Simulation summary

- ordered TaMoS₁.₅Se₂.₅ [Cm, monoclinic]: rev-vdW-DF2 formation energy -0.88 eV per atom
- CaAs₂ [Pnma, orthorhombic], (010) face, 9.4 Å thin film: rSCAN (remark: doubtful: it includes the strain energy of another functional's geometry) surface energy 0.51 J/m²
- Pd4Au2Cu5 [C2/m]: PET-OMat-S (machine-learned potential) formation energy -0.11 eV per atom
- Ti₂CoPd [P4/mmm, tetragonal], (110) face, 4.0 Å thin film: r²SCAN+rVV10 (remark: doubtful) work function 4.12 eV
- Fe₃Al₂B₂ [Cmmm, orthorhombic], (110) face, 14.2 Å thin film: optB88-vdW work function 4.62 eV
- infinite-layer SrCuO2 [P4/mmm], Al substituting for Cu, 8.33% Al: HSE06 hybrid DFT density of states within about 0.4 eV of the Fermi level 0.129 states/eV per atom
- AuGaBrI₃ [P1, triclinic]: PET-OMat-S+D3(BJ) (machine-learned potential) formation energy -0.64 eV per atom
- BaY₂NiO₅ [Immm, orthorhombic], (100) face, 3.7 Å thin film: HSE06 hybrid DFT (remark: not the ground state) calculated band gap 3.51 eV; vs observed: bulk BaY2NiO5 (Immm): band gap 2.3 eV (photoemission and inverse photoemission)
- Fe₃Al₂Si₃ [P1̄, triclinic], germanium substitutional on silicon (6-fold site), substitution level 1/12: DFT (PBEsol) substitution energy 0.59 eV
- L12 PtNi₃, sodium substitutional on nickel, substitution level 1/24: SevenNet-l3i5 (machine-learned potential) substitution energy 1.22 eV
- HfTiZr2O2 [Pm]: MACE-MPA-0 (machine-learned potential) bulk modulus 184 GPa
- InAl3P2As2 [P-4m2], neutral As-on-P antisite, 32-atom cell, from the pure elements: r2SCAN meta-GGA formation energy 0.18 eV
- Cs₂SrMgBi₂ [P4̄m2, tetragonal], silver substitutional on magnesium, substitution level 1/4: M05 (remark: doubtful: a hybrid seldom loses a moment, so this one has probably kept a false state from its start) calculated widest gap near the Fermi level 0.918 eV, calculated gap between filled and empty levels 0.000 eV, net spin moment of the cell 0.000 μB, largest spin moment on one atom 0.000 μB
- Mn5Si3-type Y₅Si₃, hafnium substitutional on yttrium (8-fold site), substitution level 1/20: r2SCAN meta-GGA lattice constant a 8.423 Å, lattice constant c 6.343 Å, mean distance from the doped site to its 8 nearest neighbours 2.977 Å, change in volume per atom -1.645 %
- La₂PdZn [P2₁/m, monoclinic], gallium substitutional on zinc, substitution level 1/8: DFT (PBEsol) density of states within about 0.4 eV of the Fermi level 0.993 states/eV per atom
- K₂NiPbN₆O₁₂ [Fm3̄, cubic], carbon substitutional on nitrogen, substitution level 1/12: HSE06 hybrid DFT calculated widest gap near the Fermi level 2.832 eV, calculated gap between filled and empty levels 2.832 eV, net spin moment of the cell 3 μB, largest spin moment on one atom 1.645 μB